Calculated properties

Y2AgCu (P4/mmm); HSE06 (remark: without LO-TO splitting); highest zone-center phonon 154 cm-1
MgHfIrGa (F-43m); PBEsol; volume 16.5 Å³/atom
Ga3PAs2 (P3m1); PET-OMAD-S (machine-learned potential); formation energy -0.33 eV/atom
Ti3RuCu4 (P4/mmm); r2SCAN+D3(BJ)-ATM; formation energy -0.29 eV/atom
B2CS (I-42d); AFQMC; cohesive energy 5.901 eV/atom
ZrPt6Al (P4/mmm); MACE-MPA-0 (machine-learned potential) (remark: without LO-TO splitting); highest zone-center phonon 241 cm-1
Na2InAlSe3S (P1); r2SCAN; hole mass (harmonic mean over directions) 0.687 m_e; highest zone-centre vibration of the computed cell 424.9 cm⁻¹; energy of mixing from Na2InAlSe4 and Na2InAlS4 in the I-4 structure 1.043 meV/atom
SiGe (I212121); r2SCAN; formation energy 0.01 eV/atom
Ti5WSb2 (P-4m2); PET-OMat-S (machine-learned potential); formation energy -0.32 eV/atom
chalcopyrite CuBS2, (100)-plane biaxial strain: +0.75%; r2SCAN; lattice constant c 9.111 Å; density 4.058 g/cm³; mean distance to the nearest neighbour 2.031 Å; shortest distance from Cu to its first shell of neighbours 2.265 Å; longest distance from Cu to its first shell of neighbours 2.267 Å; strain normal to the (100) plane -0.719 % [experimental value: unstrained CuBS2 (I-42d): a = 5.044, c = 8.947 Å (powder X-ray diffraction)]
CuBSe2 (C2/m); GAM; formation energy 0.09 eV/atom
MgNiTh2N4 (Pmm2), sheared by +3% between the [001] and [100] axes; PBEsol; density of states within about 0.2 eV of the Fermi level 0.248 states/eV per atom; energy relative to the unstrained cell 1.477 meV/atom; shear stress 1.082 GPa